Calculated properties

rev-vdW-DF2 run on Fe2AsBr (space group P-6m2), at a pressure of 5 GPa finished: electronic DOS in a window of about ±0.2 eV centered on the Fermi energy = 0.897 states/eV per atom, ⟨vF⟩ = 1.862 10⁵ m/s, DOS spin polarization near EF = -58.72 %, largest local spin magnetic moment μ_spin = 1.742 μ_B
DFT-PBE run on RuPtO4 (space group Cmmm) finished: electronic DOS in a window of about ±0.2 eV centered on the Fermi energy = 0.614 states/eV per atom
DFT-PBE run on Ti2CN (space group Pmm2), (100)-plane biaxial strain: -1.2% finished: electronic DOS in a window of about ±0.2 eV centered on the Fermi energy = 0.754 states/eV per atom, ⟨vF⟩ = 2.321 10⁵ m/s, strain-induced change in total energy = 5.108 meV per atom, mean in-plane normal stress in the tension-positive convention = -6.783 GPa
PW91 run on AuMnC2O6 (space group R-3), at a pressure of 20 GPa (remark: doubtful: the cell isn't fully relaxed) finished: electronic DOS in a window of about ±0.2 eV centered on the Fermi energy = 0.316 states/eV per atom, DOS spin polarization near EF = 92.82 %, largest local spin magnetic moment μ_spin = 3.393 μ_B
DFT-PBEsol run on PtNi2 (space group P2/m) finished: electronic DOS in a window of about ±0.2 eV centered on the Fermi energy = 1.616 states/eV per atom, DOS spin polarization near EF = -59.33 %, largest local spin magnetic moment μ_spin = 0.745 μ_B
PW91 run on hexagonal close-packed sodium finished: electronic DOS in a window of about ±0.2 eV centered on the Fermi energy = 0.445 states/eV per atom, ⟨vF⟩ = 11.05 10⁵ m/s, polarization-averaged intraband plasma energy = 6.173 eV, free-carrier plasma energy in the ab plane = 6.146 eV, ωp ∥ c = 6.226 eV, ⟨ρλ⟩ (orientational average) = 13.98 10⁻¹⁶ Ω m²; vs measured: Na (bcc, Im-3m): plasma energy 5.71 eV (optical)
TPSS run on delta-hafnium mononitride, at a pressure of 4.5 GPa finished: electronic DOS in a window of about ±0.2 eV centered on the Fermi energy = 0.300 states/eV per atom, ⟨vF⟩ = 11.01 10⁵ m/s, polarization-averaged intraband plasma energy = 9.333 eV, ⟨ρλ⟩ (orientational average) = 6.517 10⁻¹⁶ Ω m²; vs measured: HfN (Fm-3m): plasma energy 8.01 eV (film, 295 K, Drude-Lorentz fit to published optical spectra)
DFT-PBE run on Cr2AlVSe6 (space group R3), in the Cr2AlNbSe6 lattice (remark: doubtful) finished: electronic DOS in a window of about ±0.2 eV centered on the Fermi energy = 0.135 states/eV per atom, DOS spin polarization near EF = 93.81 %
DFT (LDA) run on Ca2WN2 (space group C2/m), (100)-plane biaxial strain: +3% finished: electronic DOS in a window of about ±0.2 eV centered on the Fermi energy = 0.425 states/eV per atom
DFT (LDA) run on InH2F (space group P4/mmm), +1.5% strain along [001], no Poisson relaxation finished: electronic DOS in a window of about ±0.2 eV centered on the Fermi energy = 0.071 states/eV per atom, strain-induced change in total energy = 2.606 meV per atom, uniaxial normal stress (compression negative) = 3.557 GPa
revPBE run on W4MoN5 (space group Cm), at 4 GPa finished: electronic DOS in a window of about ±0.2 eV centered on the Fermi energy = 0.536 states/eV per atom
DFT-PBE run on CrMnS2 (space group P4/mmm) (remark: doubtful) finished: electronic DOS in a window of about ±0.2 eV centered on the Fermi energy = 3.137 states/eV per atom, ⟨vF⟩ = 1.207 10⁵ m/s, DOS spin polarization near EF = -4.65 %, largest local spin magnetic moment μ_spin = 0.180 μ_B
DFT-PBEsol run on Ta2Ru2IrCo3 (space group C2/m), +1.5% biaxial strain in the (001) plane finished: electronic DOS in a window of about ±0.2 eV centered on the Fermi energy = 1.016 states/eV per atom, strain-induced change in total energy = 10.92 meV per atom, mean in-plane normal stress in the tension-positive convention = 8.659 GPa
LAK run on TaNbN (space group Cm), (001)-plane biaxial strain: +4.5%, cell clamped out of plane finished: electronic DOS in a window of about ±0.2 eV centered on the Fermi energy = 0.347 states/eV per atom
DFT-PBEsol run on CdSnSbBi (space group R3m), (0001)-plane biaxial strain: +1.5%, cell clamped out of plane finished: electronic DOS in a window of about ±0.2 eV centered on the Fermi energy = 0.191 states/eV per atom, strain-induced change in total energy = 4.683 meV per atom, mean in-plane normal stress in the tension-positive convention = 1.442 GPa
DFT-PBEsol run on CoNiIn (space group P3m1), (0001)-plane biaxial strain: +2% finished: electronic DOS in a window of about ±0.2 eV centered on the Fermi energy = 1.070 states/eV per atom, DOS spin polarization near EF = -49.13 %, largest local spin magnetic moment μ_spin = 1.069 μ_B, strain-induced change in total energy = 10.28 meV per atom, mean in-plane normal stress in the tension-positive convention = 6.176 GPa
DFT-PBEsol run on TaSnS2 (space group P63/mmc) finished: electronic DOS in a window of about ±0.2 eV centered on the Fermi energy = 0.330 states/eV per atom
DFT (LDA) run on ScBN2 (space group P-3m1), on the lattice of AlBN2 (remark: doubtful) finished: electronic DOS in a window of about ±0.2 eV centered on the Fermi energy = 0.472 states/eV per atom
DFT-PBE run on Zr3Cu4Ge2 (space group P-62m) finished: electronic DOS in a window of about ±0.2 eV centered on the Fermi energy = 0.365 states/eV per atom
DFT-r2SCAN run on MgFeO2 (space group P4/mmm) finished: electronic DOS in a window of about ±0.2 eV centered on the Fermi energy = 0.281 states/eV per atom, ⟨vF⟩ = 4.627 10⁵ m/s, DOS spin polarization near EF = -60.11 %, largest local spin magnetic moment μ_spin = 3.163 μ_B
revPBE+SOC run on bcc indium, +2% strain along [111], no Poisson relaxation finished: electronic DOS in a window of about ±0.2 eV centered on the Fermi energy = 0.477 states/eV per atom, ⟨vF⟩ = 14.20 10⁵ m/s
DFT-PBEsol run on Mn5PtNi4 (space group P4/mmm) finished: electronic DOS in a window of about ±0.2 eV centered on the Fermi energy = 0.682 states/eV per atom, DOS spin polarization near EF = -44.34 %, largest local spin magnetic moment μ_spin = 3.510 μ_B
RPBE run on hcp Cu (space group P63/mmc) finished: electronic DOS in a window of about ±0.2 eV centered on the Fermi energy = 0.340 states/eV per atom, ⟨vF⟩ = 9.345 10⁵ m/s
LDA (VWN) run on HfV (space group P-6m2), at a pressure of 10 GPa finished: electronic DOS in a window of about ±0.2 eV centered on the Fermi energy = 1.647 states/eV per atom, ⟨vF⟩ = 2.219 10⁵ m/s, DOS spin polarization near EF = 11.76 %, largest local spin magnetic moment μ_spin = 0.620 μ_B